DFT results

GaSbTe2 in No. 160 by r2SCAN+rVV10 => average volume per atom 31 Å³ per atom
La5InSe4 in No. 87 by r2SCAN+rVV10 => net spin moment 0.0 μB per atom
Mn2FeAl3 in P4/mmm, (103) surface by r²SCAN => Ead of O using r²SCAN -1.28 eV, Ead of C using r²SCAN 2.70 eV, E_ads(C) − E_ads(O) (r2SCAN) 3.98 eV
AgPd2PtS4(121) in No. 84 by r²SCAN => surface energy γ 0.8 J/m²
RbNa2CrO4 in No. 121 by r2SCAN+U => mass per unit volume 3.31 g cm⁻³, E_compound − E_competing phases 6 meV/atom
Hg4BeSe5 in No. 82, beryllium self-interstitial (Be_{i}) by the study of a defect (r2SCAN+rVV10, against HSE06's band edges) => defect formation energy at mid-gap under the most favorable growth conditions 0.67 eV, interstitial formation energy at mid-gap (elemental reference) -0.71 eV
Ga2Al2C3 in No. 166 by HSE06 => net spin moment 0.0 μB per atom
ordered Cd0.5Zn0.5Sb in No. 19 by r²SCAN => B0 48 GPa
RhAl2 in No. 227 by r²SCAN => ΔHf -0.8 eV atom⁻¹
CsCl-type RuSi(210) in No. 221 by PBEsol => surface energy γ 2.3 J/m²
wurtzite GaAs by HSE06 => net spin moment 0.0 μB per atom
La2Sc2O in P4/mmm by r2SCAN+rVV10 => particle elongation (Gibbs–Wulff construction) 1.04, flatness of the minimum-surface-energy crystal shape 1, percentage of total facet area from the dominant form in the equilibrium morphology 23 %, ⟨γ⟩_Wulff 1.35 J/m², formation energy of a 5-nanometer particle -1.060 eV atom⁻¹, equilibrium crystal shape (ECS) sphericity Ψ 0.96
Ba2Mg12Zn7 in No. 174 by r²SCAN => mass per unit volume 3.56 g cm⁻³, E_compound − E_competing phases 40 meV/atom, crystal binding energy relative to isolated atoms 1.77 eV atom⁻¹, DOS(EF) 0.42 per eV per atom
La16C in P3m1 by r2SCAN+rVV10 => average volume per atom 36 Å³ per atom
14H-SiC in P3m1, interstitial Cu by a hydrogen-like model (on r2SCAN's band mass) (remark: a hydrogen-like estimate) => position of the defect's donor level below E_CBM 0.07 eV, depth ΔE of the deepest defect level from the closer of Ec and Ev 0.07 eV
cubic antiperovskite K3OI by HSE06 => calculated energy gap 2.4 eV
In5SnSb3Te in No. 20 by HSE06 => calculated energy gap 0.3 eV
α-Sr2CrO4 in I4/mmm by r²SCAN => mass per unit volume 5.38 g cm⁻³, E_compound − E_competing phases -8 meV/atom, crystal binding energy relative to isolated atoms 5.44 eV atom⁻¹, DOS(EF) 0.22 per eV per atom
MgSeO3 in Pnma by HSE06 => net spin moment 0.0 μB per atom
Hf6CN2 in No. 162 by r²SCAN => average volume per atom 16 Å³ per atom
YCr(BO3)2 in No. 148 by r2SCAN+U => mass per unit volume 4.21 g cm⁻³, E_compound − E_competing phases 14 meV/atom
double perovskite Ca3WO6 by r²SCAN => net spin moment 0.0 μB per atom
Hf2Zr3N4(10-13) in No. 164 by RPBE => O adsorption energy (RPBE) -3.39 eV, C adsorption energy (RPBE) 0.89 eV, ΔE_C* − ΔE_O* (RPBE) 4.28 eV
Mg3Hg2Se5 in I-4m2 by HSE06 => calculated smallest valence-to-conduction band separation at the same k-point 1.45 eV, calculated E_gap with SO coupling 1.34 eV
SmAlO3 perovskite by r²SCAN => average volume per atom 10 Å³ per atom [experimental value: volume 10.46 Å³/atom (diffraction)]
CdZn7Ti8N16 in P1 by r2SCANh => calculated energy gap 3.4 eV
Zn2Ti3O8 in P4332, N on O's site by the study of a defect (r2SCAN, along one configuration coordinate) => full width at half height of the defect luminescence band at 300 K 0.70 eV, Huang–Rhys parameter S of the defect center 18.1
FeIn31Sn16Se16 in No. 3 by r2SCAN+rVV10 => average volume per atom 32 Å³ per atom
PbGe2I6 in R-3m by DD-RSH-CAM with spin-orbit coupling => calculated energy gap 2.6 eV
LaGeSbO6 in No. 149 by r2SCAN+rVV10 => B0 157 GPa
Y4Ir2Cl in No. 166 by r2SCAN+D4 (remark: the magnetic order is undecided) => net spin moment 0.1 μB per atom
LiHg2GaS4 in No. 121 by r2SCAN+rVV10 => ΔHf -0.7 eV atom⁻¹